In experiments on unstrained BaZrO3 (cubic perovskite, Pm-3m), the highest zone-centre phonon is 516 cm⁻¹ (single crystal, infrared reflectivity with Kramers-Kronig analysis). GGA-PBEsol predicts that cubic BaZrO₃ ((001)-plane biaxial strain: +1.5%) (remark: without LO-TO splitting) has a top zone-centre optical mode of 506 cm⁻¹.

SevenNet-l3i5+D3(BJ) (machine-learned potential) gives hexagonal In₂GaAlO₆ (P-6m2) (remark: without LO-TO splitting) a top zone-centre optical mode of 692 cm⁻¹.

Experimentally, PbO2 (P42/mnm) has a highest zone-centre phonon of 653 cm⁻¹ (Raman). r²SCAN predicts that beta-PbO2 (P42/mnm) (remark: without LO-TO splitting) has a top zone-centre optical mode of 637 cm⁻¹.

SevenNet-0 (machine-learned potential) predicts that orthorhombic CoVSe₄ (Cmmm) (remark: without LO-TO splitting) has a top zone-centre optical mode of 303 cm⁻¹.

GGA-PBEsol gives CsCl-type PdAl ((110)-plane biaxial strain: +1%) (remark: without LO-TO splitting) a top zone-centre optical mode of 244 cm⁻¹.

Measurements on Si0.5Ge0.5 (diamond-type random alloy, Fd-3m) find a highest zone-centre phonon of 490 cm⁻¹ (film, 300 K, Raman scattering). PET-OMat-S (machine-learned potential) gives zinc-blende Si₀.₅Ge₀.₅ (shear strain of +3.38% between the [110] and [001] directions) (remark: without LO-TO splitting) a top zone-centre optical mode of 404 cm⁻¹.

SevenNet-0 (machine-learned potential) gives orthorhombic CoAuSn₈ (C222) (remark: without LO-TO splitting) a top zone-centre optical mode of 161 cm⁻¹.

PET-OMat-S (machine-learned potential) gives rhombohedral LaPt₂Si (R-3m) (remark: without LO-TO splitting) a top zone-centre optical mode of 300 cm⁻¹.

Experimentally, LaCl3 (P63/m) has a highest zone-centre phonon of 217 cm⁻¹ (Raman scattering). GGA-PBEsol gives hexagonal LaCl3 (P63/m) (remark: without LO-TO splitting) a top zone-centre optical mode of 251 cm⁻¹.

GFN1-xTB (tight binding) gives rhombohedral InGaPAs (R3m) ((0001)-plane biaxial strain: -0.5%) (remark: without LO-TO splitting) a top zone-centre optical mode of 321 cm⁻¹.

In the lab, PbTiO3 (P4mm) shows a highest zone-centre phonon of 794 cm⁻¹ (tetragonal, single crystal, A1(LO3) mode, Raman). LDA predicts that PbTiO3 (P4mm) (remark: without LO-TO splitting) has a top zone-centre optical mode of 615 cm⁻¹.

MACE-MPA-0 (machine-learned potential) predicts that hexagonal ordered Sn₀.₅Ge₀.₅ (P6₃mc) (+2.4% [0001] uniaxial strain) (remark: without LO-TO splitting) has a top zone-centre optical mode of 190 cm⁻¹.